Simulation summary

At the r²SCAN+D3(BJ) level, C4H10Br2CuN10 (P-1) (at 2 GPa) shows a net moment of 0.0 μB per atom.
At the HISS level, ErZrCo2 (Fm-3m) (+3% biaxial strain in the (110) plane) shows a net moment of 1.1 μB per atom.
At the DFT (PBEsol) level, Sr2FeWSe6 (Fm-3m) shows a net moment of 0.4 μB per atom.
At the r²SCAN+rVV10 level, VSn2PtSe8 (P3m1) (-0.8% [0001] uniaxial strain) shows a net moment of 0.1 μB per atom.
According to DFT (PBEsol), Gd3YCd12 (P-6m2) has a net moment of 1.4 μB per atom.
At the DFT-LDA level, FeRh3Ni3 (I4mm) (in the unit cell of FeCo3Ni3) shows a net moment of 0.2 μB per atom.
At the HSE06 hybrid DFT level, EuCuBi (P6_3/mmc) shows a net moment of 2.3 μB per atom. In experiments on EuCuBi (P63/mmc), the saturation moment per atom is 2.43 μB (hexagonal ZrBeSi-type, single crystal, in a saturating field, along c, 2 K, isothermal magnetisation up to 16 T).
At the r2SCAN meta-GGA level, MnCo15 (Pm-3m) shows a net moment of 2.0 μB per atom.
At the LDA (VWN) level, MnFe2Si (P4/mmm) (spins up-up-down) shows a net moment of 0.3 μB per atom. Experimentally, MnFe2Si (Fm-3m) has a saturation moment per atom of 0.625 μB (isothermal magnetization at 100 K).
At the r2SCAN meta-GGA level, CrTiTaC3 (Imm2) shows a net moment of 0.4 μB per atom.
According to r²SCAN+SOC, Ti2AuAl (I4/mmm) (on the lattice of Hf2AuAl) has a net moment of 0.5 μB per atom.
At the HSE06 hybrid DFT level, Co9AgCu2 (P-1) (biaxial ε∥ = -1.5%, (001) plane) shows a net moment of 1.5 μB per atom.
At the r²SCAN+D3(BJ) level, osmium hexafluoride (OsF6) (R-3) shows a net moment of 0.3 μB per atom.
At the SCAN level, AlCo3 (Pm-3m) (+3% biaxial strain in the (001) plane, other dimensions held) shows a net moment of 1.1 μB per atom.
According to optB86b-vdW, TiHg (P4/nmm) has a net moment of 0.2 μB per atom.
According to HSE06 hybrid DFT, Pt4CoNi (P4/nmm) (+4.5% shear, axes [110] and [001]) has a net moment of 0.7 μB per atom.